Computed values

monoclinic Li2SiS3 (Cc, monoclinic) / HSE06 (remark: doubtful: two programs disagree under PBEsol) / lattice constant b 11.88 Å
epsilon-bismuth(III) oxide / r²SCAN / lattice constant b 12.69 Å / cell length c 5.603 Å / mass density 8.514 g/cm³ / mean nearest-neighbor separation 2.111 Å / mean interatomic distance between bismuth and its 5 nearest neighbouring atoms 2.301 Å; vs experimental value: a = 4.955, b = 12.73, c = 5.585 Å (293 K, diffraction, on the paper's own axes); Bi2O3 (α (bismite), P21/c): density = 9.37 g/cm³ (calculated from unit cell, X-ray density)